DFT results

| crystal | space group | system | lab value | method | result |
|---|---|---|---|---|---|
| Rh-Ag compound RhAg | P3m1, No. 156 | - | - | r²SCAN | density of states within about 0.2 eV of the Fermi level 1.030 states/eV per atom; mean Fermi velocity 3.522 10⁵ m/s; Drude plasma energy (mean over directions) 5.697 eV; Drude plasma energy (in the basal plane) 6.167 eV; Drude plasma energy (along c) 4.616 eV; resistivity times mean free path, ρλ (mean over directions) 8.543 10⁻¹⁶ Ω m² |
| rutile-type RuO₂ | - | at 6 GPa | RuO2 (P42/mnm): plasma energy = 3.16 eV (in the basal plane, for light polarised along a, at 10 K and at room temperature, from optical reflectivity, on a single crystal); RuO2 (P42/mnm) at ambient pressure: plasma energy = 5.22 eV (Drude term of Drude-Lorentz fit, bulk) | r²SCAN | density of states within about 0.2 eV of the Fermi level 0.465 states/eV per atom; Drude plasma energy (mean over directions) 3.506 eV; Drude plasma energy (in the basal plane) 3.575 eV; Drude plasma energy (along c) 3.362 eV; resistivity times mean free path, ρλ (mean over directions) 13.79 10⁻¹⁶ Ω m²; resistivity times mean free path, ρλ (in the basal plane) 13.33 10⁻¹⁶ Ω m² |
| rock salt TiC | - | +3.38% shear strain between [110] and [001] | - | vdW-DF-cx | density of states within about 0.2 eV of the Fermi level 0.151 states/eV per atom; mean Fermi velocity 5.402 10⁵ m/s; Drude plasma energy (mean over directions) 3.664 eV; resistivity times mean free path, ρλ (mean over directions) 22.91 10⁻¹⁶ Ω m²; energy relative to the unstrained cell 6.012 meV/atom; shear stress 5.808 GPa |
| Ru-Cu-Ti compound RuCuTi₂ | P4/mmm, No. 123 | on the lattice of RuCuAl2 | - | WC | density of states within about 0.2 eV of the Fermi level 0.881 states/eV per atom; mean Fermi velocity 2.803 10⁵ m/s |
| Pt-Al compound PtAl | I4₁/amd, No. 141 | on the lattice of PtCu | - | r²SCAN | density of states within about 0.2 eV of the Fermi level 0.226 states/eV per atom; mean Fermi velocity 9.296 10⁵ m/s; Drude plasma energy (mean over directions) 6.397 eV; Drude plasma energy (in the basal plane) 6.719 eV; Drude plasma energy (along c) 5.699 eV; resistivity times mean free path, ρλ (mean over directions) 12.27 10⁻¹⁶ Ω m² |
| AuCuAl | F-43m | - | - | GGA-PBEsol | density of states within about 0.2 eV of the Fermi level 0.362 states/eV per atom; mean Fermi velocity 11.60 10⁵ m/s; shear modulus (Hill average) 2.75 GPa; Young's modulus (Hill average) 8.19 GPa; elastic constant C11 131.2 GPa; elastic constant C12 116.5 GPa |
| Ti-Cu-In compound Ti₂CuIn | I4/mmm, No. 139 | - | - | DFT-LDA | density of states within about 0.2 eV of the Fermi level 1.244 states/eV per atom; mean Fermi velocity 3.382 10⁵ m/s |
| Ir-Cu-Al compound IrCuAl₂ | P4/mmm, No. 123 | on the lattice of NiCuAl2 | - | WC | density of states within about 0.2 eV of the Fermi level 0.245 states/eV per atom; mean Fermi velocity 7.613 10⁵ m/s |
| BiGaN₂ (bismuth gallium nitride) | P4̄m2, No. 115 | - | - | GGA-PBEsol | density of states within about 0.2 eV of the Fermi level 0.221 states/eV per atom; mean Fermi velocity 3.721 10⁵ m/s |
| anti-NiAs-type NbN | - | +1.2% biaxial strain in the (0001) plane | - | GGA-PBE | density of states within about 0.2 eV of the Fermi level 0.212 states/eV per atom; mean Fermi velocity 4.911 10⁵ m/s |
| rock salt HfN | - | at 3 GPa | - | r²SCAN | density of states within about 0.2 eV of the Fermi level 0.291 states/eV per atom; mean Fermi velocity 11.38 10⁵ m/s |
| HfC (hafnium carbide) | Fm3̄m, No. 225 | on the lattice of TiC | - | r²SCAN | density of states within about 0.2 eV of the Fermi level 0.114 states/eV per atom |